First-principles data

Calculations on Cu2PSe3 (space group C2/m) with r2SCAN yield a calculated smallest direct gap of 0.79 eV.
Calculations on orthorhombic CsCdBr3 (cesium cadmium bromide) (space group Pnma) with HSE06 yield a calculated smallest direct gap of 4.21 eV. Experiment gives CsCdBr3 (P63/mmc) an optical gap of 4.1 eV (experimental value quoted from earlier work).
With HSE06, we obtain for CaTe2O5 (space group P21/c) a calculated smallest direct gap of 4.82 eV and a calculated band gap with SOC of 4.70 eV.
Calculations on monoclinic Ba2GeTe4 (space group P2_1/m) with HSE06 yield a calculated smallest direct gap of 1.16 eV and a calculated band gap with SOC of 0.95 eV.
With r2SCAN, we obtain for trigonal InGeTe3 (space group P-31m) a calculated smallest direct gap of 0.99 eV.
With HSE06, we obtain for GdV3O9 (space group C2/c) a calculated smallest direct gap of 4.23 eV and a calculated band gap with SOC of 4.22 eV.
Calculations on zinc-blende ZnPo with B3LYP yield a calculated smallest direct gap of 0.40 eV and a crystallographic density D_x of 6.75 g/cm³. Experiment gives ZnPo (F-43m) a density of 7.2 g/cm³ (sphalerite).
Calculations on orthorhombic HfMg2S4 (space group Cmmm) (NM calculation) with r2SCAN yield a calculated smallest direct gap of 1.95 eV.
With HSE06, we obtain for La2MgSnO6 (space group P21/c) a calculated smallest direct gap of 6.02 eV.
With HSE06, we obtain for monoclinic GaInO3 a calculated smallest direct gap of 3.57 eV. Experiment gives it a band gap of 3.3 eV (β-Ga2O3 type, approximate).
With HSE06, we obtain for rhombohedral MgCN2 (magnesium cyanamide) (space group R-3m) a calculated smallest direct gap of 5.92 eV.
With HSE06, we obtain for wurtz-kesterite SnZnLi2S4 a calculated smallest direct gap of 3.37 eV and a calculated band gap with SOC of 3.35 eV. In experiments on it, the band gap is 2.87 eV (powder, diffuse reflectance).